crystal  symmetry  experiment  functional  result
CdSe  P4/nmm  CdSe (P63mc): shear modulus = 15.3 GPa, Young's modulus = 50 GPa  PBE+D3(BJ)  shear modulus (Hill average) 13.93 GPa; Young's modulus (Hill average) 36.61 GPa; elastic constant C11 57.83 GPa; elastic constant C12 47.18 GPa; elastic constant C13 25.24 GPa; elastic constant C33 28.04 GPa
Sn₂GeSi₅  P1  -  PET-OMAD-S (machine-learned potential)  shear modulus (Hill average) 35.26 GPa; Young's modulus (Hill average) 90.13 GPa; highest zone-centre vibration of the computed cell 478.3 cm⁻¹; energy of mixing from Sn3Si5 and Ge3Si5 in the Cm structure 19.54 meV/atom; Poisson's ratio (Hill average) 0.278; Vickers hardness (empirical estimate) 5.324 GPa
HgZn₄S₅  R3m  -  SevenNet-0 (machine-learned potential)  shear modulus (Hill average) 25.47 GPa; Young's modulus (Hill average) 67.52 GPa; elastic constant C11 103.9 GPa; elastic constant C12 47.05 GPa; elastic constant C13 40.63 GPa; elastic constant C33 116.8 GPa
YTaMo₂W₂  Imm2  -  MACE-MPA-0 (machine-learned potential)  shear modulus (Hill average) 60.82 GPa; Young's modulus (Hill average) 165.1 GPa; highest zone-centre vibration of the computed cell 198.1 cm⁻¹; energy of mixing from YTaW4 and YTaMo4 in the F-43m structure 3.530 meV/atom; Poisson's ratio (Hill average) 0.357; longitudinal speed of sound in a polycrystal 4.696 km/s
CdHgZn₃S₅  R3m  -  PET-OMat-S (machine-learned potential)  shear modulus (Hill average) 24.65 GPa; Young's modulus (Hill average) 64.96 GPa; elastic constant C11 90.00 GPa; elastic constant C12 43.55 GPa; elastic constant C13 38.21 GPa; elastic constant C33 115.8 GPa
SbAsO5  C2/c  -  SevenNet-l3i5 (machine-learned potential)  shear modulus (Hill average) 38.17 GPa; Young's modulus (Hill average) 97.82 GPa; highest zone-centre vibration of the computed cell 868.9 cm⁻¹; Poisson's ratio (Hill average) 0.281; longitudinal speed of sound in a polycrystal 5.175 km/s; transverse speed of sound in a polycrystal 2.854 km/s
In₂SeS  R3m  -  PET-OMAD-S+D3(BJ) (machine-learned potential)  shear modulus (Hill average) 19.14 GPa; Young's modulus (Hill average) 48.80 GPa; elastic constant C11 75.15 GPa; elastic constant C12 26.66 GPa; elastic constant C13 17.41 GPa; elastic constant C33 57.16 GPa
Mg2InGa3O8  R-3m  -  SevenNet-l3i5 (machine-learned potential)  shear modulus (Hill average) 65.86 GPa; Young's modulus (Hill average) 172.5 GPa; elastic constant C11 249.3 GPa; elastic constant C12 105.2 GPa; elastic constant C13 91.25 GPa; elastic constant C33 284.6 GPa
Co₂PtNi₉  P3̄m1  -  EAM (force field)  shear modulus (Hill average) 77.47 GPa; Young's modulus (Hill average) 204.8 GPa; elastic constant C11 321.8 GPa; elastic constant C12 139.7 GPa; elastic constant C13 114.8 GPa; elastic constant C33 341.2 GPa
Mg₂Ag₅  Immm  -  SevenNet-0 (machine-learned potential)  shear modulus (Hill average) 19.09 GPa; Young's modulus (Hill average) 52.60 GPa; Poisson's ratio (Hill average) 0.378
Ni2Ag3  C2/m  -  EAM (force field)  shear modulus (Hill average) 34.45 GPa; Young's modulus (Hill average) 93.84 GPa
Cd₄Se₃S  P4̄3m  -  MACE-MPA-0 (machine-learned potential)  shear modulus (Hill average) 13.13 GPa; Young's modulus (Hill average) 35.63 GPa; energy of mixing from CdSe and CdS in the F-43m structure 3.127 meV/atom; Poisson's ratio (Hill average) 0.356; longitudinal speed of sound in a polycrystal 3.396 km/s; transverse speed of sound in a polycrystal 1.604 km/s
Bi₅SbSe₄Te₅  P3m1  -  PBE+D3(BJ)  shear modulus (Hill average) 24.17 GPa; Young's modulus (Hill average) 60.13 GPa; elastic constant C11 81.02 GPa; elastic constant C12 21.35 GPa
In₃Al₂AsP₄  Cm  -  GFN1-xTB (tight binding)  shear modulus (Hill average) 27.57 GPa; Young's modulus (Hill average) 72.55 GPa; highest zone-centre vibration of the computed cell 424.5 cm⁻¹; Poisson's ratio (Hill average) 0.316; Vickers hardness (empirical estimate) 4.163 GPa; longitudinal speed of sound in a polycrystal 4.982 km/s
Sn₂Si₂Ge₃C  Fmm2  -  MACE-MPA-0 (machine-learned potential)  shear modulus (Hill average) 21.32 GPa; Young's modulus (Hill average) 57.18 GPa; highest zone-centre vibration of the computed cell 527.2 cm⁻¹; energy of mixing from SnSiGe2 and SnSiC2 in the P-4m2 structure 99.88 meV/atom
zinc-blende GaP  F4̄3m  shear modulus = 55.3 GPa (isotropic average of measured elastic constants), Young's modulus = 140 GPa, C11 = 140.5 GPa (quoted from Yogurtcu et al. 1981), C12 = 62 GPa, C44 = 70.5 GPa (cubic, single crystal), Poisson's ratio = 0.305 (298 K)  PBE  shear modulus (Hill average) 49.60 GPa; Young's modulus (Hill average) 121.9 GPa; elastic constant C11 122.0 GPa; elastic constant C12 51.44 GPa; elastic constant C44 62.35 GPa; Poisson's ratio (Hill average) 0.229
Mg₂CdZnCu₂O₆  Cm  -  MACE-MPA-0 (machine-learned potential)  shear modulus (Hill average) 26.15 GPa; Young's modulus (Hill average) 72.67 GPa; highest zone-centre vibration of the computed cell 517.1 cm⁻¹; energy of mixing from Mg2CdZn3O6 and Mg2CdCu3O6 in the Cm structure 12.48 meV/atom; Poisson's ratio (Hill average) 0.390; longitudinal speed of sound in a polycrystal 5.459 km/s
HfSnSeS₃  C2/m  -  PBE+D3(BJ)  shear modulus (Hill average) 21.19 GPa; Young's modulus (Hill average) 53.11 GPa; highest zone-centre vibration of the computed cell 322.2 cm⁻¹; energy of mixing from Sn2SeS3 and Hf2SeS3 in the P-3m1 structure 49.79 meV/atom; Poisson's ratio (Hill average) 0.253
AlGa₃P₄  P4̄3m  -  PET-OMAD-S+D3(BJ) (machine-learned potential)  shear modulus (Hill average) 44.60 GPa; Young's modulus (Hill average) 113.9 GPa; elastic constant C11 124.2 GPa; elastic constant C12 65.28 GPa; elastic constant C44 58.87 GPa
YScIn₂N₄  C2/m  -  PBE  shear modulus (Hill average) 86.67 GPa; Young's modulus (Hill average) 221.3 GPa; Poisson's ratio (Hill average) 0.277; longitudinal speed of sound in a polycrystal 6.494 km/s; transverse speed of sound in a polycrystal 3.609 km/s
Ga₄PAs₂Sb  R3m  -  PET-MAD-S 1.6 (machine-learned potential)  shear modulus (Hill average) 38.53 GPa; Young's modulus (Hill average) 95.81 GPa; elastic constant C11 118.1 GPa; elastic constant C12 36.36 GPa; elastic constant C13 29.59 GPa; elastic constant C33 132.9 GPa
Cu₄IBr₃  P4̄3m  -  PET-MAD-S 1.6 (machine-learned potential)  shear modulus (Hill average) 11.87 GPa; Young's modulus (Hill average) 33.03 GPa; highest zone-centre vibration of the computed cell 164.8 cm⁻¹; energy of mixing from CuI and CuBr in the F-43m structure 4.135 meV/atom; Poisson's ratio (Hill average) 0.391; longitudinal speed of sound in a polycrystal 3.494 km/s
YSc2N3  C2/c  -  PBEsol  shear modulus (Hill average) 146.0 GPa; Young's modulus (Hill average) 350.1 GPa; Poisson's ratio (Hill average) 0.199
La₄Pt₄BiSb₃  P4̄3m  -  r2SCAN  shear modulus (Hill average) 29.73 GPa; Young's modulus (Hill average) 80.28 GPa; highest zone-centre vibration of the computed cell 165.2 cm⁻¹; energy of mixing from LaPtBi and LaPtSb in the F-43m structure 0.764 meV/atom; Poisson's ratio (Hill average) 0.350; longitudinal speed of sound in a polycrystal 3.623 km/s